Simulation summary

Calculations on the (010) face of ZrTi3N2 in Amm2 (10.4 Å film) with r2SCAN yield a WF of 3.61 eV.
Calculations on Au substituting for Zn (site 3 of 5) in CdZn5Se3Te3 in Cm (1 in 15) with PET-MAD-S 1.6 (machine-learned potential) yield a ΔE_sub of 1.97 eV.
Calculations on tin-site indium (InSn) (site 2 of 3) in Sn3Ge12Si in P3m1 (1 in 9) with r2SCAN yield a lattice parameter a of 4.105 angstrom, a unit-cell parameter c of 27.20 angstrom, an average bond length at the dopant site (4 nearest neighbors) of 2.592 angstrom and a ΔV/V (per-atom volumes) of -0.099 %.
Calculations on ZnTe in P42/mnm with PBEsol yield an atomic volume of 29.4 Å^3/atom. In the lab, ZnTe (F-43m) shows a volume of 28.22 Å³/atom (diffraction).